Calculations on Al2TeS4 [C2/m] with rev-vdW-DF2 yield a cell volume per atom of 23.3 Å3/atom.

With optPBE-vdW, we obtain for Ti3VCN3 [R3m] (remark: doubtful: it includes the strain energy of another functional's geometry) a formation enthalpy of -1.49 eV/atom.

With B1WC, we obtain for InAuI2 [C2/m] (+1% uniaxial strain along [100]) a theoretical band gap E_g of 1.11 eV.

With r2SCAN+SOC, we obtain for Rh3Al [P63/mmc] a D(E) averaged from about 0.2 eV below to about 0.2 eV above E_F of 0.685 states/eV per atom.

Experiment gives CV2 (Pbcn) a volume of 10.99 Å³/atom (diffraction). Calculations on CV2 [P-3m1] with MACE-MPA-0 (machine-learned potential) yield a cell volume per atom of 10.9 Å3/atom.

Calculations on Ag2CdSiSSe3 [Cm] with PBEsol yield a m_e* of 0.09 m0.

Calculations on NaIn2I3 [Immm] with MACE-MPA-0 (machine-learned potential) (remark: without LO-TO splitting) yield a maximum zone-center phonon frequency (no LO-TO splitting) of 108 cm⁻¹.

With HSE06, we obtain for SrRuIrAs2 [I-4m2] (in the unit cell of BaRuIrAs2) a theoretical band gap E_g of 0.00 eV.

Calculations on YZrSnC [P-6m2] with PBEsol yield a resistivity ρ at 300 K of 21.1 μΩ-cm.

With PBEsol+DMFT, we obtain for Rh2CuAl [P4/mmm] a largest lasting magnetic moment of any d shell in the paramagnetic regime of 0.134 μB, a maximum instantaneous local moment of a d shell of 1.154 μB and a quasiparticle mass renormalization of 1.169.

Calculations on In7P3AsSb3 [R3m] with PET-MAD-S 1.6+D3(BJ) (machine-learned potential) yield a shear modulus (VRH average) of 24.19 GPa, a VRH Young's modulus of 63.21 GPa, an elastic tensor component C11 of 90.00 GPa, an elastic tensor component C12 of 37.87 GPa, an elastic tensor component C13 of 32.96 GPa and an elastic tensor component C33 of 103.0 GPa.

With PET-OMAD-S (machine-learned potential), we obtain for ordered In0.5Ga1.5PBi [P-4m2] (remark: without LO-TO splitting) a maximum zone-center phonon frequency (no LO-TO splitting) of 310 cm⁻¹.

With HSE06, we obtain for Ti2Se [P63/mmc] (under biaxial strain of -2.4% in the (0001) plane) (remark: without LO-TO splitting) a maximum zone-center phonon frequency (no LO-TO splitting) of 353 cm⁻¹.

Calculations on GaMoO4F [P4/nmm] with SevenNet-0 (machine-learned potential) yield an incompressibility of 53 GPa.

Calculations on CaLaCoGa [F-43m] with WC (remark: not the ground state) yield a D(E) averaged from about 0.2 eV below to about 0.2 eV above E_F of 0.936 states/eV per atom, a mean Fermi velocity ⟨v_F⟩ of 3.247 10⁵ m/s, a spin polarization P close to the Fermi level of -10.80 % and a highest spin magnetic moment among all atomic sites of 1.337 μB.

With r²SCAN, we obtain for Al5N2As3 [R3m] a frequency of the lowest Γ-point optical mode (negative values denote imaginary frequencies) of 58.11 cm⁻¹.